[DFT-PBEsol] Hf₉Zr in P6̄m2, hexagonal, neutral Hf-site vacancy (site 5 of 5), calculated in a cell of 40 atoms: avg. 1NN radial relaxation around the defect (+ outward, − inward) = -0.034 Å, maximum change in position of a host atom = 0.129 Å
[DFT-PBE] Ta3CN2 in Amm2, (010) surface, 4.6 Å film: mean nearest-neighbour (NN) spacing = 2.028 Å, film thickness t from the outermost nuclear positions = 3.511 Å, closest atom–atom distance = 2.004 Å
[DFT-r2SCAN] CeCo₂Si₂ in I4/mmm, tetragonal, (100) facet, 7.8 Å slab: workfunction = 4.1 eV
[PW91] WSeTe, Sb replacing W in a sheet, site fraction 1/12 (remark: doubtful: it includes the strain energy of another functional's geometry): energy of substitution = 3.2 eV
[HSE06@PBE] AlGa₅Se₆, neutral Ga-site vacancy (site 3 of 3) in a sheet, calculated in a cell of 36 atoms: EA = 5.8 eV
[optB88-vdW] HfSSe in P2/m, sheet, 3 layers: calculated band-gap energy = 0.7 eV
[RPBE] cubic AlAs, (110) facet, 22.3 Å slab: ionization potential (IP) = 5.1 eV; vs observed: AlAs (F-43m): ionisation energy 6 eV
[DFT (LDA)] tetragonal SnO, atomically thin sheet, 4-layer-thick film: EA = 4.2 eV; vs observed: SnO (P4/nmm): electron affinity 3.8 eV (printed film about 4 nm thick, UPS)
[DFT-PBEsol] Ru8CuAl7 in I4/mmm, In substituting for Al (site 2 of 3), 1 in 14: N(E) within ~0.4 eV of E_F = 0.839 states/eV per atom
[DFT-HSE06] SrMg₂N₂ in P3̄m1, trigonal, (112̄0) facet, 3.6 Å slab: calculated band-gap energy = 1.3 eV
[r2SCAN+D3(BJ)] GaSe in P6̄m2, hexagonal, neutral Ga on the Se site (site 1 of 2), calculated in a cell of 32 atoms (remark: doubtful: the moment doesn't fit the electron count, so bands are partly filled on this k-mesh): total magnetic moment per cell = 0.775 Bohr magnetons, highest spin magnetic moment among all atomic sites = 0.126 Bohr magnetons
[DFT-PBEsol] alpha-Ge, (001) facet, hydrogen-terminated film, 21.3 Å thick: ionization potential (IP) = 4.4 eV
[PBE+U] Se in P3121, neutral Se vacancy, 27-atom cell (remark: doubtful: the moment doesn't fit the electron count, so bands are partly filled on this k-mesh): total magnetic moment per cell = 0.503 Bohr magnetons, highest spin magnetic moment among all atomic sites = 0.060 Bohr magnetons
[DFT-r2SCAN] VGe₃ in Pm3̄n, cubic, neutral H interstitial defect, calculated in a cell of 32 atoms: N(E) within ~0.4 eV of E_F = 0.477 states/eV per atom, spin polarisation of the electronic states near the Fermi level = -14.02 %, total magnetic moment per cell = 13.98 Bohr magnetons, highest spin magnetic moment among all atomic sites = 1.667 Bohr magnetons
[PBE+D3(BJ)] Bi2TeSSe in Pm: heat of formation = -0.3 eV atom⁻¹
[MACE-MPA-0 (machine-learned potential)] LaAgCoGe₂ in I4̄m2, tetragonal: mean atomic volume = 19 Å³ per atom
[DFT-PBEsol] SnPtS₄, atomically thin sheet: EA = 4.9 eV
[DFT-r2SCAN] BiSbSe₃, neutral Bi-site vacancy in a sheet, 35-atom supercell, referenced to the pure elements: E_form = 2.8 eV
[DFT-PBEsol] Cd₂PCl in R3m, rhombohedral, (112̄0) facet, 4.3 Å slab: mean nearest-neighbour (NN) spacing = 2.450 Å, film thickness t from the outermost nuclear positions = 3.120 Å, closest atom–atom distance = 2.417 Å
[PBEsol+D3] wurtzite ZnO in P6₃mc, hexagonal, (101̄0) facet, 5.7 Å slab: ionization potential (IP) = 6.0 eV; vs observed: ionisation energy 7.82 eV ((10-10) face)
[r2SCAN+rVV10] Cr in Im3̄m, cubic, (111) facet, 7.3 Å slab: N(E) within ~0.2 eV of E_F = 0.850 states/eV per atom
[GW (G₀W₀@PBE)] zinc-blende AlP in F-43m: calculated band-gap energy = 2.2 eV; vs observed: band gap 2.45 eV (300 K, indirect)
[HSE06@PBE] GaAl₂AsSb₂ in P3m1, trigonal, (112̄0) facet, 4.3 Å slab: EA = 3.4 eV
[DFT-HSE06] tetragonal perovskite PbTiO₃, N replacing O (1-fold site), doped with 8.33% nitrogen (remark: doubtful): total magnetic moment per cell = 0.000 Bohr magnetons, highest spin magnetic moment among all atomic sites = 0.002 Bohr magnetons
[HSE06@PBE] rock-salt BaO, (001) facet, 14.0 Å slab: ionization potential (IP) = 4.3 eV; vs observed: BaO (Fm-3m): ionisation energy 5 eV (photoemission threshold)
[revPBE] NbMoS4 in Cm, sheet, 1 layer: workfunction = 5.9 eV
[MACE-MPA-0 (machine-learned potential)] Al₂AsP in P3m1, trigonal, neutral P-site vacancy, 36-atom supercell, referenced to the pure elements: E_form = 3.7 eV
[DFT-PBEsol] SrSc₂ZrO₆ in Pmc2₁, orthorhombic: unit cell dimension a = 8.067 Å, unit cell dimension b = 5.332 Å, c-axis length = 5.595 Å
[DFT-r2SCAN] zinc-blende SiGe (remark: doubtful: it includes the strain energy of another functional's geometry): heat of formation = 0.0 eV atom⁻¹
[DFT-PBEsol] WSSe in P3̄m1, trigonal, atomically thin sheet, number of layers: 1: hole effective mass m_h* harmonically averaged over directions = 0.449 m_0
[DFT (LDA)] ZrTe₂ in P3̄m1, trigonal, atomically thin sheet, 3-layer-thick film: workfunction = 5.1 eV
[DFT-PBE] YSc₃InN₅ in R3m, rhombohedral, S replacing N (site 5 of 5), site fraction 1/20: unit cell dimension a = 3.310 Å, c-axis length = 40.23 Å, avg. dopant–NN distance (6 neighbors) = 2.460 Å, atomic volume change ΔΩ/Ω_0 = 2.341 %